First-principles data

Boltzmann equation in r²SCAN predicts that rhombohedral CdZnSeS [No. 160] has a fractional contribution of intermode tunnelling to κph at T = 300 K from the phonon Boltzmann equation in r2SCAN of 1.81 %, a lattice thermal conductivity anisotropy ratio κ_max/κ_min at 300 K (BTE, r2SCAN) of 1.08, a r2SCAN BTE phonon thermal conductivity κph in the direction of poorest heat conduction at 300 K of 5.44 W/(m K), a mean relative phonon linewidth at 300 K (BTE, r2SCAN) of 3.25 % and an average lattice thermal conductivity at 300 K (r2SCAN) of 5.58 W/(m K).

DFT-r2SCAN predicts that an orthorhombic VNiP(110) slab [No. 62] has an E_vac − EF of 4.57 eV.

DFT-HSE06 predicts that BaBAsO5 [P3121] has a calculated min. direct gap of 5.82 eV and a calculated fundamental gap including spin–orbit effects of 5.82 eV.

r²SCAN+U gives tetragonal Mg₃₀MnCrO₃₂ [No. 123] an enthalpy of formation of -2.96 eV atom⁻¹.

G₀W₀@r²SCAN gives orthorhombic TiMoB [No. 63] a hot-electron lifetime at 2 eV (G0W0) of 10.8 fs, a λ_IMFP of electrons at an energy of 2 eV (G0W0) of 4.4 nm, a λ_IMFP of electrons at an energy of 5 eV (G0W0) of 0.7 nm, a G0W0 hole lifetime at 2 eV of 6.2 fs and a G0W0 hole inelastic mean free path at 2 eV of 1.5 nm.

DFT-r2SCAN predicts that CdZn3O4 [P3m1] has a maximum directional lattice thermal conductivity at 300 K from the Boltzmann transport equation with r2SCAN of 15.49 W/(m K).

DFT-r2SCAN gives monoclinic K₂Er₂B₂TeO₁₀ [No. 14] a V/N of 12.5 Å^3/atom.

ensemble Monte Carlo (on r²SCAN's valleys corrected by HSE06) predicts that tetragonal ZnGa₂GeN₄ [No. 121] has an electron drift velocity reduction from E_peak to 2E_peak of 33 %, a peak drift velocity vp of electrons of 3.11 10⁷ cm/s, an electric field to reach 90% of the maximum electron drift velocity of 130 kV/cm, an electron mobility parallel to the electric field (Monte Carlo) of 1800 cm2/V·s, a field strength at which the electron drift velocity vd peaks of 180 kV/cm and an ensemble-averaged electron energy at a field strength of 100 kV/cm of 0.126 eV.

r²SCAN+rVV10, with independent particles gives hexagonal Ta₃VSe₆ [No. 182] an extinction coefficient k of the film at 365 nm of 1.42 and a film refractive index at 365 nm of 3.30.

DFT-HSE06 predicts that Na2HgSnSe4 [I-4] (carriers: electrons) has a HSE06 electron effective mass along the lightest direction of 0.25 m_e, a HSE06 electron effective mass along the heaviest direction of 0.25 m_e, a conduction-band DOS effective mass from HSE06 of 0.24 m_e, an assured conduction-band density of states effective mass at the HSE06 level of 0.24 m_e, a HSE06 conduction-band complexity factor of 0.9 and an assured Nv*K* for electrons (HSE06) of 0.9.

derived from AMSET without the carriers' screening of phonons (r²SCAN's bands fitted to HSE06's, with spin-orbit coupling), and from the phonons' Boltzmann equation (r²SCAN) gives monoclinic Mg₃SeS₂ [No. 15] (temperature: 300) a peak p-type ZT at 900 K with the lattice thermal conductivity scaled from 300 K of 0.411.

r²SCAN+U predicts that Ni2Mn3O8 [R-3m] has a K0 of 122 GPa.

isotropic Eliashberg theory in r²SCAN predicts that cubic ScTi₃N₄ [No. 221] has an isotropic Eliashberg Tc (r2SCAN) of 7.5 K.

In the lab, LaScO3 (Pnma) shows a band gap of 6.0 eV (onset of optical conductivity). DFT-r2SCAN gives orthorhombic LaScO3 [Pnma] a calculated min. direct gap of 4.50 eV.

DFT-r2SCAN gives orthorhombic Cu₂GeTeS₂ [No. 44] a static dielectric constant of 13.9.

DFT-r2SCAN gives ScGa2S4 [R-3m] an ω_log (r2SCAN) of 17.2 meV, an intrinsic London penetration depth calculated with r²SCAN of 101 nm, an intrinsic coherence length ξ0 from r²SCAN of 142 nm, a relative width of the superconducting gap distribution on the Fermi surface (r2SCAN functional) of 45 % and a r2SCAN product λ⟨ω²⟩ of EPC constant and mean square phonon frequency of 290 meV².